First-principles data

| Formula | Symmetry | System | Functional | Remark | Result | experimental value |
|---|---|---|---|---|---|---|
| tetragonal BaPbMnZn$_2$As$_2$O$_2$ | I4mm | - | WC | - | density of states within about 0.2 eV of the Fermi level 0.155 states/eV per atom; spin polarisation near the Fermi level -32.17 %; largest spin moment on one atom 4.282 μB | - |
| Mg4ZnCdO6 | C2 | +2% uniaxial strain along [010] | HSE06 | - | computed band gap 3.64 eV | - |
| monoclinic Ge$_2$H$_4$O$_2$SSe | Pc | external pressure of 3 GPa | HSE06+D3 | - | computed band gap 3.33 eV | - |
| monoclinic Hf$_2$PtS$_2$Se$_4$ | Cm | +1% uniaxial strain parallel to [001] | HSE06+D3(BJ) | - | electron effective mass 1.38 m_e | - |
| monoclinic TiS$_3$ | P2$_1$/m | under +5.4% shear between [100] and [010] | r2SCAN+D3(BJ) | - | energy relative to the unstrained cell 5.988 meV/atom; shear stress 1.953 GPa | - |
| orthorhombic CoNiPt$_2$ | Pmmm | Pmmm-type order, 50% pairs of dissimilar atoms | WC | doubtful: it includes the strain energy of another functional's geometry | energy relative to the Pmmm order with 17% unlike pairs -7.679 meV/atom | - |
| monoclinic BaAg$_2$GeS$_3$Se | P2$_1$ | (100)-plane biaxial strain: -1% | PET-OMat-S (machine-learned potential) | - | volume 25.4 Å³/atom | - |
| monoclinic C$_8$H$_{18}$N$_2$O$_4$ | C2/m | - | r2SCAN+rVV10 | doubtful | hole mass (harmonic mean over directions) 3.682 m_e | - |
| Lu2Si2O7 | C2/m | - | BLYP+D3 | - | volume 12.9 Å³/atom | volume 12.51 Å³/atom (293 K, diffraction) |
| orthorhombic PbO | - | +1.6% uniaxial strain parallel to [001] | CAM-B3LYP | - | computed band gap 5.87 eV | unstrained PbO (massicot (β), Pbcm): band gap 2.8 eV (approximate value) |
| cubic CsNa$_2$Bi | Fm$\bar{3}$m | in the CsNa$_2$Sb lattice | OFR2 | - | hole mass (harmonic mean over directions) 0.167 m_e | - |
| rhombohedral Sr$_2$AuP | R3m | in the Ba$_2$AuP lattice | LC-ωPBE+SOC | - | computed band gap 5.23 eV | - |
| cubic Cr$_3$Sn | Pm$\bar{3}$n | - | r²SCAN | - | formation energy 0.49 eV/atom | - |
| monoclinic Pb$_2$H$_2$Cl$_4$ | P2$_1$/c | - | rMS-RPBEl | - | computed smallest direct gap 1.524 eV | - |
| orthorhombic AgAu$_2$Pb | Cmc2$_1$ | in the AgAu$_2$Sn lattice | rev-vdW-DF2 | doubtful | density of states within about 0.2 eV of the Fermi level 0.369 states/eV per atom | - |
| orthorhombic CrMnSb$_2$O$_8$ | Cmmm | under +2.25% shear between [010] and [100] | r²SCAN | - | largest spin moment on one atom 3.708 μB; energy relative to the unstrained cell 0.661 meV/atom; shear stress 0.844 GPa | - |
| tetragonal Ag$_4$In$_3$SbO$_4$S$_4$ | I4mm | - | HSE06 | - | density of states within about 0.4 eV of the Fermi level 0.161 states/eV per atom | - |
| orthorhombic UAu$_2$ | Cmmm | - | rev-vdW-DF2 | - | density of states within about 0.4 eV of the Fermi level 1.543 states/eV per atom; largest spin moment on one atom 2.406 μB | UAu2 (P6/mmm): ordered moment 1 μB (for U, 2 K, magnetometry and neutron diffraction) |
| monoclinic SrCuNiP$_2$ | C2 | - | optPBE-vdW | doubtful: it includes the strain energy of another functional's geometry | formation energy -0.67 eV/atom | - |
| hexagonal TaCo$_5$ | P$\bar{6}$2m | - | EAM (force field) | - | volume 11.9 Å³/atom | - |
| HBr | Fm-3m | - | rev-vdW-DF2 | - | volume 14.3 Å³/atom | HBr (Cmc21): volume 23.36 Å³/atom (diffraction) |
| CuGaSiTe4 | I-4 | - | PBEsol | doubtful | mean electronic relative permittivity 12.54; long-wavelength refractive index (mean over directions) 3.541 | - |
| SnTe2 | R-3m | - | TPSS | doubtful: it includes the strain energy of another functional's geometry | energy relative to the pyrite structure 12.37 meV/atom | - |
| monoclinic Mg$_4$MnCd$_3$S$_4$Te$_4$ | Cm | +4.5% uniaxial strain parallel to [010] | PBEsol+SOC | - | largest spin moment on one atom 4.276 μB; largest orbital moment on one atom, in size 0.021 μB | - |
| triclinic C$_7$H$_{11}$NO$_5$ | P$\bar{1}$ | uniaxial [010] strain of +2%, laterally clamped | HSE06+D3(BJ) | - | computed smallest direct gap 3.993 eV; hole mass (harmonic mean over directions) 6.675 m_e; uniaxial stress, positive in tension 0.359 GPa | - |
| tetragonal ordered Ta$_{0.2}$Nb$_{0.8}$W | P4/mmm | - | PBEsol | - | bulk modulus 253 GPa | - |
| tetragonal WO$_3$ | P$\bar{4}$2$_1$m | - | r²SCAN | doubtful | hole mass (harmonic mean over directions) 1.662 m_e | - |
| orthorhombic ordered Sn$_{0.25}$Ge$_{0.5}$Si$_{0.25}$C | Ama2 | - | r²SCAN | - | energy relative to the I-4 order 27.07 meV/atom | - |
| orthorhombic Y$_4$BiTe$_3$ | Pmmm | - | r²SCAN | - | density 6.583 g/cm³; mean distance to the nearest neighbour 3.100 Å | - |
| cubic Co$_{11}$Si$_5$ | Pm$\bar{3}$m | - | HSE06 | - | computed band gap 0.00 eV | - |
| hexagonal Fe$_3$In | P6$_3$/mmc | - | SevenNet-0 (machine-learned potential) | - | lowest optical phonon at the zone centre (negative if imaginary) 70.27 cm⁻¹ | - |
| orthorhombic VNiAs | Pnma | +2% uniaxial strain parallel to [100] | r²SCAN | - | lattice constant a 6.285 Å; lattice constant b 3.486 Å; lattice constant c 7.090 Å; density 7.891 g/cm³; mean distance to the nearest neighbour 2.362 Å; shortest distance from As to its first shell of neighbours 2.277 Å | - |